DFT results

## Pd2 Rh1 Sr6 [#14]
DFT (r2SCAN) results
average partial charge on strontium by Bader partitioning: 1.05 e
average partial charge on rhodium by Bader partitioning: -2.19 e
average partial charge on palladium by Bader partitioning: -2.06 e

## Co2 Cs1 F9 Ra2 [#160]
r2SCAN+U results
VB1–VB2 splitting in the spin channel of the VBM: 0.00 eV
absolute energy difference between the majority- and minority-spin VBMs: 0.02 eV

## SrCaMgAsP [Cmc21]
r2SCAN+rVV10 results
hull distance: 1 meV/atom
E_coh per atom: 3.80 eV atom⁻¹
density: 3.39 g/cm^3

## Be2 F8 Mg1 Sr1 [#12]
DFT (r2SCAN) results
hole eff. mass (b direction): 1.9 m0
mh* along a: 5.3 m0

## Ag1 La1 O8 W2 [#2]
DFT (r2SCAN) results
n(Ag 4d) per atom summed over filled states: 9.8
centre of gravity of the occupied Ag 4d states with respect to the top of the valence band: -1.95 eV
n(La 5d) per atom summed over filled states: 1.0
centre of gravity of the occupied La 5d states with respect to the top of the valence band: -4.57 eV
n(La 4f) per atom summed over filled states: 0.2
centre of gravity of the occupied La 4f states with respect to the top of the valence band: -3.31 eV

## C18H24CuN12O10V2 [P-1]
r2SCAN+rVV10 results
density-of-states mass of conduction electrons: 14 m0
electron effective density of states (Nc) at 300 K: 1.3e+21 cm⁻³
E(next same-spin CB) − E(lowest CB): 0.93 eV
energy of the opposite-spin conduction band minimum above the CBM: 0.94 eV
effective hole mass: 31 m0
effective hole mass for density of states calculations: 7.0 m0

## CdSO4·H2O [P21/c]
r2SCAN shifted to the HSE06 gap results
RI at 589 nm (7° from the c axis): 1.62
refractive index along the b axis at 589 nm: 1.65
refractive index (589 nm, nearly ⊥ bc plane): 1.67
observed: refractive index 1.642 (powder, at 589 nm, greatest principal value, grain immersion in white light)

## In5 Ni1 Pd4 [#123]
DFT (r2SCAN) results
ΔEf: -0.47 eV atom⁻¹